Compound & Symmetry & Case & Functional & Remark & Highest optical phonon frequency at Γ [cm⁻¹] & lab value \\
\hline
Pb2MgSe2Te & P-3m1 & +0.8% uniaxial strain along [0001] & GGA-PBEsol & without LO-TO splitting & 212 & - \\
BaPd2PGe & P4mm & - & GGA-PBEsol & without LO-TO splitting & 261 & - \\
Bi5Sb3Te12 & Pm & - & PET-OMAD-S (machine-learned potential) & without LO-TO splitting & 153 & - \\
titanium disulphide (TiS$_2$) & P6$_3$/mmc & -0.5% uniaxial strain along [0001] & GFN1-xTB (tight binding) & doubtful: it relaxed to a cell whose proportions differ from the given one's by over 8%; without LO-TO splitting & 365 & - \\
wurtzite zinc monosulfide & - & - & GGA-PBEsol & without LO-TO splitting & 336 & ZnS (F-43m): highest zone-centre phonon = 277 cm⁻¹ (Raman scattering at room temperature) \\
Ag$_2$PbAsI & P3m1 & - & MACE-MPA-0 (machine-learned potential) & without LO-TO splitting & 170 & - \\
Al$_2$NP & P3m1 & at 15 GPa & GGA-PBE & without LO-TO splitting & 779 & - \\
P-copper tungsten sulfide & - & - & PBE+D3(BJ) & without LO-TO splitting & 450 & - \\
MgAg intermetallic & Pm$\bar{3}$m & on the lattice of YAg & r²SCAN & without LO-TO splitting & 98 & - \\
chalcopyrite zinc tin diarsenide & - & at 3 GPa & PET-OMat-S (machine-learned potential) & without LO-TO splitting & 246 & - \\
caesium lead fluoride (CsPbF$_3$) & Pm$\bar{3}$m & on the lattice of CsCaF3 & PET-OMat-S (machine-learned potential) & without LO-TO splitting & 340 & - \\
tin silicide Sn$_3$Si$_5$ & P$\bar{4}$3m & +2.4% uniaxial strain along [111], other dimensions held & MACE-MPA-0 (machine-learned potential) & without LO-TO splitting & 354 & - \\
PdGeAs & F$\bar{4}$3m & - & LDA & without LO-TO splitting & 172 & - \\
ZnN$_2$H$_4$Te & P2$_1$ & - & GGA-PBEsol & without LO-TO splitting & 3314 & - \\
fluorite-type nickel disilicide & - & - & GGA-PBE & without LO-TO splitting & 312 & - \\
Hg$_6$S$_5$Se & P$\bar{4}$m2 & - & PBE+D3(BJ) & without LO-TO splitting & 263 & - \\
CoHf$_2$ intermetallic & Fm$\bar{3}$m & - & GGA-PBE & without LO-TO splitting & 200 & - \\
GaBN$_2$ & R3m & - & GGA-PBEsol & without LO-TO splitting & 1067 & - \\
cadmium zinc selenide CdZn$_3$Se$_4$ & P3m1 & - & r²SCAN & without LO-TO splitting & 236 & - \\
cuprite (red copper oxide) & - & - & PET-OMAD-S+D3(BJ) (machine-learned potential) & without LO-TO splitting & 684 & highest zone-centre phonon = 79 meV (Γ4- (Γ15-) mode) \\
tin germanide SnGe$_2$ & Pnnm & - & GGA-PBE & without LO-TO splitting & 209 & - \\
cobalt vanadium silicide CoVSi$_2$ & Pmmm & - & PET-OMat-S (machine-learned potential) & without LO-TO splitting & 397 & - \\
Pb$_2$SSe & R$\bar{3}$m & - & r²SCAN & without LO-TO splitting & 191 & - \\
ZnTiI6 & R-3 & - & PET-MAD-S 1.6 (machine-learned potential) & without LO-TO splitting & 196 & - \\
Sr2HfTiO6 & I4/m & - & GGA-PBEsol & without LO-TO splitting & 823 & - \\
tetragonal silicon(IV) sulfide & - & -0.8% biaxial strain in the (001) plane & revPBE+D3(BJ) & doubtful: it relaxed to a cell whose proportions differ from the given one's by over 8%; without LO-TO splitting & 553 & unstrained SiS2 (bulk chain structure of edge-sharing tetrahedra, Ibam): highest zone-centre phonon = 630 cm⁻¹ (Raman) \\
Mg$_3$NiSi$_2$O$_8$ & Pmc2$_1$ & - & SevenNet-l3i5 (machine-learned potential) & without LO-TO splitting & 930 & - \\
gold indium selenide AuInSe$_2$ & P3m1 & - & GGA-PBE & without LO-TO splitting & 188 & - \\
CoCu$_2$ intermetallic & Fm$\bar{3}$m & - & GGA-PBE & without LO-TO splitting & 246 & - \\
Pb$_2$TeS$_5$ & C2/c & - & MACE-MPA-0 (machine-learned potential) & without LO-TO splitting & 256 & - \\
2H-SnS2 & P-3m1 & -0.5% biaxial strain in the (0001) plane & LDA & without LO-TO splitting & 341 & unstrained SnS2 (P-3m1): highest zone-centre phonon = 339 cm⁻¹ (single crystal, room-temperature far-infrared reflectivity) \\
La2PbSnO6 & R-3 & - & LDA & without LO-TO splitting & 595 & - \\